DFT (r2SCAN) run on tetragonal TaAsO₅ (P4/nmm), under uniaxial strain of -1.2% in the [110] direction finished: length of lattice vector a = 6.691 Å, length of lattice vector c = 3.977 Å, theoretical density = 6.267 g/cm3, average transverse strain = 0.425 %
DFT (r2SCAN) run on rhombohedral CdIn₂SiO₆ (R3) finished: length of lattice vector a = 5.308 Å, length of lattice vector c = 14.07 Å, theoretical density = 6.763 g/cm3, avg. NN distance r_NN = 1.913 Å, minimum first-shell distance around O = 1.802 Å, distance from O to its farthest first-shell neighbor = 1.840 Å
DFT (r2SCAN) run on trigonal CoNi₂Si₆ (P3̄m1) finished: length of lattice vector a = 3.766 Å, length of lattice vector c = 9.316 Å, theoretical density = 5.005 g/cm3, avg. NN distance r_NN = 2.291 Å
hybrid DFT (HSE06) run on tetragonal Cu₃AgCl₄ (I4̄2m), (001) plane strained biaxially by +0.8% finished: length of lattice vector a = 5.657 Å, length of lattice vector c = 10.96 Å, theoretical density = 4.170 g/cm3, avg. NN distance r_NN = 2.395 Å, minimum first-shell distance around Cu = 2.360 Å, distance from Cu to its farthest first-shell neighbor = 2.374 Å
DFT (r2SCAN) run on rhombohedral NaRhF₆ (R3̄), (0001) plane strained biaxially by -0.8% finished: length of lattice vector a = 5.099 Å, length of lattice vector c = 14.83 Å, theoretical density = 3.580 g/cm3, avg. NN distance r_NN = 1.919 Å, minimum first-shell distance around Rh = 1.867 Å, distance from Rh to its farthest first-shell neighbor = 1.867 Å; vs observed: unstrained NaRhF6 (R-3): a = 5.24, c = 14.62 Å (powder XRD)
DFT (r2SCAN) run on ZrO2 (Pca21) finished: length of lattice vector a = 5.287 Å, lattice parameter b = 5.073 Å, length of lattice vector c = 5.098 Å, theoretical density = 5.986 g/cm3, avg. NN distance r_NN = 2.068 Å, minimum first-shell distance around Zr = 2.038 Å; vs observed: a = 5.26, b = 5.068, c = 5.077 Å (diffraction, on the paper's own axes); ZrO2 (phase not stated): density = 5.8 g/cm³ (fused material)
DFT (r2SCAN) run on trigonal CsNaSeF₆ (P312), (0001) plane strained biaxially by +2% finished: length of lattice vector a = 5.880 Å, length of lattice vector c = 6.192 Å, theoretical density = 3.125 g/cm3, avg. NN distance r_NN = 2.112 Å, minimum first-shell distance around Cs = 3.014 Å, distance from Cs to its farthest first-shell neighbor = 3.014 Å
DFT (r2SCAN) run on PdCu4Sb (F-43m), at 8 GPa finished: length of lattice vector a = 6.800 Å, theoretical density = 10.19 g/cm3, avg. NN distance r_NN = 2.537 Å, minimum first-shell distance around Cu = 2.395 Å, distance from Cu to its farthest first-shell neighbor = 2.413 Å, volumetric change = -4.958 %
DFT (r2SCAN) run on tetragonal SrRuGe₃ (I4mm) finished: length of lattice vector a = 4.477 Å, length of lattice vector c = 10.12 Å, theoretical density = 6.654 g/cm3, avg. NN distance r_NN = 2.591 Å
DFT (r2SCAN) run on hexagonal Hf₂InN (P6₃/mmc), (112̄0) plane strained biaxially by +1% finished: length of lattice vector a = 3.254 Å, length of lattice vector c = 14.92 Å, theoretical density = 11.88 g/cm3, avg. NN distance r_NN = 2.461 Å, minimum first-shell distance around Hf = 2.247 Å, distance from Hf to its farthest first-shell neighbor = 2.267 Å; vs observed: unstrained Hf2InN (Cr2AlC type, P63/mmc): c = 14.74 Å
hybrid DFT (HSE06) run on tetragonal AgZn₂AlTe₄ (I4̄2m), under an applied pressure of 1.5 GPa finished: length of lattice vector a = 6.192 Å, length of lattice vector c = 12.11 Å, theoretical density = 5.550 g/cm3, avg. NN distance r_NN = 2.634 Å, Zn-site bond length averaged over the 4 nearest neighbours = 2.646 Å
DFT (PBEsol) run on trigonal In₂GaN₃ (P3̄m1), (0001) plane strained biaxially by -1% finished: length of lattice vector a = 3.157 Å, length of lattice vector c = 7.882 Å, theoretical density = 8.331 g/cm3, avg. NN distance r_NN = 2.222 Å, minimum first-shell distance around N = 2.162 Å, distance from N to its farthest first-shell neighbor = 2.301 Å
HSE06+D3 run on Bi2Se2IBr (Pm), +1.6% uniaxial strain along [001] finished: length of lattice vector a = 6.598 Å, lattice parameter b = 4.187 Å, length of lattice vector c = 7.557 Å, theoretical density = 6.227 g/cm3, avg. NN distance r_NN = 2.896 Å, minimum first-shell distance around I = 3.226 Å
r2SCAN+D3(BJ) run on triclinic PdPt₂TeS₄Se (P1) finished: length of lattice vector a = 6.234 Å, lattice parameter b = 6.235 Å, length of lattice vector c = 6.251 Å, theoretical density = 7.843 g/cm3, avg. NN distance r_NN = 2.432 Å
DFT (r2SCAN) run on tetragonal MgAg₂SnSe₄ (P4̄2m) finished: length of lattice vector a = 5.933 Å, length of lattice vector c = 6.224 Å, theoretical density = 5.113 g/cm3, avg. NN distance r_NN = 2.589 Å, minimum first-shell distance around Ag = 2.647 Å, distance from Ag to its farthest first-shell neighbor = 2.647 Å
DFT (r2SCAN) run on tetragonal LaSO (I4/mmm) finished: length of lattice vector a = 4.051 Å, length of lattice vector c = 15.03 Å, theoretical density = 5.036 g/cm3, avg. NN distance r_NN = 2.286 Å
DFT (r2SCAN) run on cubic Sc₃GeC (Pm3̄m) finished: length of lattice vector a = 4.433 Å, theoretical density = 4.185 g/cm3, avg. NN distance r_NN = 2.400 Å, average distance between Ge and its 12 nearest neighbours = 3.134 Å
DFT (r2SCAN) run on cubic In₄P₃Sb (P4̄3m) finished: length of lattice vector a = 6.068 Å, theoretical density = 5.009 g/cm3, avg. NN distance r_NN = 2.609 Å
DFT (r2SCAN) run on tetragonal InGa₂AlP₄ (P4̄m2), (001) plane strained biaxially by +1% finished: length of lattice vector a = 3.970 Å, length of lattice vector c = 11.07 Å, theoretical density = 3.855 g/cm3, avg. NN distance r_NN = 2.401 Å, minimum first-shell distance around P = 2.382 Å, distance from P to its farthest first-shell neighbor = 2.525 Å
DFT (r2SCAN) run on Ga7N2P5 (R3m) finished: length of lattice vector a = 3.682 Å, length of lattice vector c = 63.02 Å, theoretical density = 4.519 g/cm3, avg. NN distance r_NN = 2.188 Å
DFT (r2SCAN) run on orthorhombic Mg₂STe (Pmn2₁), under an applied pressure of 1.5 GPa finished: length of lattice vector a = 4.248 Å, lattice parameter b = 8.608 Å, length of lattice vector c = 5.865 Å, theoretical density = 3.225 g/cm3, avg. NN distance r_NN = 2.514 Å, Mg-site bond length averaged over the 4 nearest neighbours = 2.604 Å
HSE06+D3 run on monoclinic SrCaI₄ (P2/m) finished: length of lattice vector a = 7.146 Å, lattice parameter b = 4.648 Å, length of lattice vector c = 8.082 Å, theoretical density = 3.931 g/cm3, avg. NN distance r_NN = 3.178 Å, β (conventional cell) = 90.17 °
DFT (r2SCAN) run on hexagonal CaCdAsH (P6₃mc), under uniaxial strain of +1% in the [112̄0] direction finished: length of lattice vector a = 4.352 Å, length of lattice vector c = 9.850 Å, theoretical density = 4.666 g/cm3, avg. NN distance r_NN = 2.227 Å, minimum first-shell distance around H = 1.848 Å, distance from H to its farthest first-shell neighbor = 1.848 Å
DFT (r2SCAN) run on monoclinic Cd₂Sn₂As₂BiSb (C2), under uniaxial strain of -1.2% in the [100] direction finished: length of lattice vector a = 14.04 Å, lattice parameter b = 6.341 Å, length of lattice vector c = 6.464 Å, theoretical density = 6.103 g/cm3, avg. NN distance r_NN = 2.709 Å, minimum first-shell distance around Bi = 2.875 Å
hybrid DFT (HSE06) run on GaAsO4 (Cmmm) finished: length of lattice vector a = 6.099 Å, lattice parameter b = 6.532 Å, length of lattice vector c = 2.863 Å, theoretical density = 6.075 g/cm3, avg. NN distance r_NN = 1.834 Å, average distance between Ga and its 6 nearest neighbours = 1.962 Å; vs observed: GaAsO4 (hexagonal, P3121): density = 4.2 g/cm³
DFT (r2SCAN) run on trigonal Pb₃Sn₃S₄Se₂ (P3m1), under uniaxial strain of +2% in the [0001] direction finished: length of lattice vector a = 4.186 Å, length of lattice vector c = 21.33 Å, theoretical density = 6.482 g/cm3, avg. NN distance r_NN = 2.865 Å, minimum first-shell distance around Pb = 2.862 Å, distance from Pb to its farthest first-shell neighbor = 3.175 Å
DFT (r2SCAN) run on orthorhombic In₂Al₂P₃As (Fmm2) finished: length of lattice vector a = 8.089 Å, lattice parameter b = 8.116 Å, length of lattice vector c = 11.49 Å, theoretical density = 3.977 g/cm3, avg. NN distance r_NN = 2.437 Å, average distance between In and its 4 nearest neighbours = 2.559 Å
hybrid DFT (HSE06) run on Ba2GeO4 (I4/mmm) finished: length of lattice vector a = 3.982 Å, length of lattice vector c = 13.03 Å, theoretical density = 6.609 g/cm3, avg. NN distance r_NN = 2.145 Å, minimum first-shell distance around O = 1.861 Å, distance from O to its farthest first-shell neighbor = 1.991 Å; vs observed: Ba2GeO4 (orthorhombic, Pnma): density = 5.71 g/cm³
r2SCAN+D3(BJ) run on BiSI (C2/m) finished: length of lattice vector a = 12.67 Å, lattice parameter b = 4.133 Å, length of lattice vector c = 8.887 Å, theoretical density = 6.454 g/cm3, avg. NN distance r_NN = 2.814 Å, β (conventional cell) = 125.6 °; vs observed: BiSI (paraelectric phase I, Pnma): density = 6.75 g/cm³ (X-ray density)
DFT (r2SCAN) run on orthorhombic CaZn₂GaAl (F222) (remark: doubtful: the k-mesh, or the interpolation on it, may be too coarse) finished: length of lattice vector a = 5.752 Å, lattice parameter b = 5.781 Å
DFT (r2SCAN) run on orthorhombic LaCo₂Ga₅ (Immm) finished: length of lattice vector a = 4.010 Å, lattice parameter b = 6.830 Å, length of lattice vector c = 9.818 Å, theoretical density = 7.476 g/cm3, avg. NN distance r_NN = 2.436 Å, average distance between Co and its 7 nearest neighbours = 2.417 Å
DFT (r2SCAN) run on HfTiNi2Ge4 (P4mm), at 10 GPa finished: length of lattice vector a = 3.668 Å, length of lattice vector c = 8.435 Å, theoretical density = 9.282 g/cm3, avg. NN distance r_NN = 2.491 Å, Hf-site bond length averaged over the 12 nearest neighbours = 2.801 Å